Simulation summary

* TiNb2Mo3 in Cmmm: r2SCAN length of lattice vector a 4.521 Å, b-axis lattice constant 13.58 Å, c-axis lattice parameter 3.200 Å, calculated density 8.815 g/cc, avg. NN distance rNN 2.760 Å, shortest bond length from Mo to its first coordination sphere 2.750 Å
* CrCo7 in P-6m2: MACE-MPA-0 (machine-learned potential) (remark: without LO-TO splitting) top zone-centre optical mode 244 cm⁻¹
* MgGaAlS3Se in Cc: HSE06 energy relative to the P1 ordering 39.00 meV/atom
* MnAlSbS in R3m: HSE06 (remark: not the ground state) magnetic moment 1.25 μB per atom
* CuGaOSe in P3m1: LDA (remark: doubtful: it includes the strain energy of another functional's geometry) E_form -0.63 eV per atom
* V2CrRu9 in P4/mmm: r2SCAN N(E) within ~0.4 eV of EF 1.076 states/eV per atom, Hill shear modulus 157.9 GPa, VRH-averaged elastic modulus E 403.9 GPa, stiffness matrix element C11 445.3 GPa, stiffness matrix element C12 234.7 GPa, stiffness matrix element C13 235.4 GPa
* AuSnSb in P213, +2% biaxial strain in the (001) plane: PET-MAD-S 1.6 (machine-learned potential) cell volume per atom 25.4 Å^3/atom
* MgPb3Sn2S6 in P3m1, -1.5% biaxial strain in the (0001) plane: PBE0 (remark: doubtful: the step to a band edge, which was taken from another method's bands, may not hold here) theoretical Eg 0.58 eV
* La2RhIn4Pb2 in I4/mmm, on the lattice of La2RhIn4Ge2: PBEsol stiffness matrix element C33 199.5 GPa, stiffness matrix element C44 16.59 GPa, VRH Poisson's ratio 0.352, longitudinal sound velocity vl (polycrystalline) 3.989 km/s, polycrystalline shear wave velocity 1.907 km/s, elastic Debye temperature θD 222.6 K
* Co4Sn in R-3m: PET-OMat-S (machine-learned potential) (remark: without LO-TO splitting) top zone-centre optical mode 244 cm⁻¹
* KU2Te6 in Immm: LDA magnetic moment 0.41 μB per atom
* Hg2MgSTe2 in I-4m2, +0.5% biaxial strain in the (110) plane: GAM theoretical smallest valence-to-conduction band gap at the same k-point 0.159 eV
* Pb4CdSe5 in R-3m: r2SCAN theoretical smallest valence-to-conduction band gap at the same k-point 0.766 eV
* CrPt4Ni3 in I4/mmm, -2.4% uniaxial strain along [001]: PBEsol+DMFT largest lasting magnetic moment of any d shell in the paramagnetic regime 2.610 μ_B, max. d-shell μ_inst 3.090 μ_B
* fcc Ir in Fm-3m, +3% biaxial strain in the (110) plane: HSE06 theoretical Eg 0.00 eV; vs expt.: unstrained Ir (Fm-3m): band gap 0 eV (a metal, no gap)
* ZrTi2Se6 in C2/m, +1% biaxial strain in the (001) plane: r²SCAN+D3(BJ) distance from selenium to the furthest atom in its first coordination sphere 2.674 Å, out-of-plane strain normal to (001) -1.012 %
* Sc2FeIn in P4/mmm: PET-OMat-S (machine-learned potential) minimum optical phonon frequency ω_min at the Γ point (imaginary modes negative) 118.1 cm⁻¹
* Rh2MnSe6 in C2/m: PBEsol magnetic moment 0.18 μB per atom
* IrSn2 in Fm-3m: r2SCAN N(E) within ~0.2 eV of EF 0.405 states/eV per atom, mean carrier speed at the Fermi energy 8.080 10⁵ m/s
* Rb2TeO2F4 in I4/m: HLE16 static refractive index n(0) averaged over directions 1.363, birefringence Δn (ne − no) 0.047
* PuIn3 in P4/mmm: SevenNet-0 (machine-learned potential) (remark: not the ground state) cell volume per atom 25.5 Å^3/atom
* PdCu2In2 in R-3m: PET-OMat-S (machine-learned potential) Hill shear modulus 19.54 GPa, VRH-averaged elastic modulus E 55.01 GPa, stiffness matrix element C11 166.3 GPa, stiffness matrix element C12 83.47 GPa, stiffness matrix element C13 71.88 GPa, stiffness matrix element C33 121.5 GPa
* BaMg2P2O8 in P-3, -1% biaxial strain in the (0001) plane: HSE06 cell volume per atom 15.2 Å^3/atom
* Hf2ZrScNb4 in Cmm2, Cmm2 order with 67% unlike pairs: PET-OMAD-S (machine-learned potential) E_form 0.09 eV per atom